Crystal; Space group; System; Functional; Remark; Result; experiment
tetragonal CaHN; I4mm; -; r2SCAN+D3(BJ); -; heat of formation -0.94 eV/atom; -
hexagonal NaLiNb2O4; P-6m2; m/n superlattice, m = 2, n = 2; r²SCAN; -; electron effective mass 1.70 m0; -
triclinic HgI2Br; P1; -; SCAN+rVV10; doubtful; hole effective mass mh* harmonically averaged over directions 1.814 m0; -
orthorhombic CsPbBr3; -; -2.4% strain applied along the [100] axis; GGA-PBEsol; -; "lowest optical phonon frequency at Γ (imaginary shown as negative) 19.07 cm⁻¹; relative permittivity εr (electronic contribution, averaged over directions) 4.124; direction-averaged n(0) 2.031"; -
rhombohedral LiCaSeCl; R3m; -; PET-OMAD-S (machine-learned potential); -; lowest optical phonon frequency at Γ (imaginary shown as negative) -48.17 cm⁻¹; -
orthorhombic MgHN; Ama2; -; revTPSS; -; average volume per atom 9.7 Å^3/atom; MgHN (P6/m): volume 11.87 Å³/atom (300 K, diffraction)
SrMgAg2; R-3m; -; GGA-PBEsol; -; average volume per atom 25.3 Å^3/atom; -
rhombohedral Mg2Zn3STe4; R3m; biaxially strained by +1.5% in the (11-20) plane, cell otherwise fixed; CAM-B3LYP; -; theoretical minimum direct band gap 4.417 eV; -
Pt2CdZn; P4/mmm; -; PBEsol+SOC; -; average volume per atom 15.3 Å^3/atom; volume 15.22 Å³/atom (diffraction)
monoclinic Hf5ZrGa3N3; Cm; -; r²SCAN; -; average volume per atom 15.5 Å^3/atom; -
tetragonal TiSnO4; I-4m2; (001) biaxial strain, ε = +3%; GGA-PBEsol; -; average volume per atom 13.0 Å^3/atom; -
trigonal InGa3Al4N8; P3m1; -; HSE; -; theoretical minimum direct band gap 2.539 eV; -
tetragonal KCoO2; P4/nmm; -; GGA-PBEsol; "not the ground state; doubtful: two programs disagree under PBEsol"; lowest optical phonon frequency at Γ (imaginary shown as negative) 96.92 cm⁻¹; -
HfZrS3Te; Cm; -1.5% biaxial strain in the (100) plane; r2SCAN+D3(BJ); -; "electronic DOS in a window of about ±0.2 eV centered on the Fermi energy 0.082 states/eV per atom; strain energy per atom 5.131 meV per atom; average in-plane stress (σxx + σyy)/2 (tensile > 0) -2.151 GPa"; -
rhombohedral ordered Zn0.75Cd0.25; R-3m; at the lattice parameters of Zn3In; LDA; doubtful; average electron speed at the Fermi level 11.30 10⁵ m/s; -
trigonal InAuNiSn; P3m1; biaxially strained by +1.5% in the (11-20) plane, cell otherwise fixed; r2SCAN+rVV10; -; "electronic DOS in a window of about ±0.2 eV centered on the Fermi energy 0.504 states/eV per atom; average electron speed at the Fermi level 7.651 10⁵ m/s; average in-plane stress (σxx + σyy)/2 (tensile > 0) 3.464 GPa"; -
ZrGeO4; I41/a; -; r²SCAN; -; "mass density 6.017 g/cm³; mean nearest-neighbour (NN) spacing 1.833 angstrom; a-axis length 4.872 angstrom; mean distance between the zirconium site and the 8 closest atoms 2.210 angstrom"; a = 4.866, c = 10.55 Å
CuC2NH2Br; P-1; -; vdW-DF-cx; -; theoretical VBM–CBM gap 0.89 eV; -
orthorhombic WAlO4; Cmmm; biaxially strained by +2% in the (001) plane, cell otherwise fixed; GGA-PBEsol; -; "electronic DOS in a window of about ±0.2 eV centered on the Fermi energy 0.236 states/eV per atom; strain energy per atom 14.22 meV per atom; average in-plane stress (σxx + σyy)/2 (tensile > 0) 10.91 GPa"; -
orthorhombic BaRh2GeP; Fmm2; -; BLYP; -; electronic DOS in a window of about ±0.4 eV centered on the Fermi energy 0.485 states/eV per atom; -
tetragonal Ba2Sr2P2O; I4/mmm; -; GGA-PBEsol; -; elastic Debye temperature θD 284.2 K; -
tetragonal LaYSbN2; I4mm; -; MACE-MPA-0 (machine-learned potential); doubtful: it relaxed to a cell whose proportions differ from the given one's by over 8%; lowest optical phonon frequency at Γ (imaginary shown as negative) 42.44 cm⁻¹; -
SrCdZn; P4/nmm; -; r²SCAN; -; theoretical VBM–CBM gap 0.00 eV; -
cubic PdAl2; Fm-3m; -; r²SCAN; without LO-TO splitting; highest optical phonon frequency at Γ 281 cm⁻¹; -
C15 NbCr2; -; -0.8% strain applied along the [001] axis; AM05; -; average volume per atom 13.4 Å^3/atom; unstrained NbCr2 (Fd-3m): volume 14.13 Å³/atom (diffraction)
rhombohedral MnCN2; R-3m; -; AM05; -; magnetization M 0.00 μ_B/atom; -
monoclinic Ca4Zn2SbAsBi2; Cm; -; GGA-PBEsol; -; lowest optical phonon frequency at Γ (imaginary shown as negative) 44.94 cm⁻¹; -
tetragonal SnNb2GaSb2; P-4m2; -; HSE; -; lowest optical phonon frequency at Γ (imaginary shown as negative) 95.57 cm⁻¹; -
rhombohedral BaHfBi2; R-3m; (0001) biaxial strain, ε = -1%; GGA-PBEsol; -; average volume per atom 32.5 Å^3/atom; -
tetragonal K2HgSnSe4; I-42m; pressure: 4 GPa; r²SCAN; without LO-TO splitting; highest optical phonon frequency at Γ 250 cm⁻¹; -
tetragonal Mg2LaInSi; I4mm; -; PET-OMat-S (machine-learned potential); -; "elastic stiffness coefficient c44 38.35 GPa; Poisson's ratio (Voigt–Reuss–Hill average) 0.254; aggregate compressional wave velocity VP 4.663 km s⁻¹; polycrystalline transverse sound velocity 2.677 km s⁻¹; elastic Debye temperature θD 306.3 K"; -
1T-SnSe2; P-3m1; at 4 GPa; PET-MAD-S 1.6+D3(BJ) (machine-learned potential); -; "isotropic average of the lattice thermal conductivity tensor at 300 K 6.235 W/m·K; phonon thermal conductivity perpendicular to the c-axis at 300 K 7.910 W/m·K; lattice contribution to the c-axis thermal conductivity at 300 K 2.887 W/m·K; orientation-averaged phonon thermal conductivity at 300 K for isotopically pure material 6.374 W/m·K"; SnSe2 (P-3m1) at ambient pressure: thermal conductivity 6.9 W/(m K) (single crystal, in the basal plane, 300 K, laser flash), thermal conductivity 0.9 W/(m K) (single crystal, along c, 300 K, laser flash)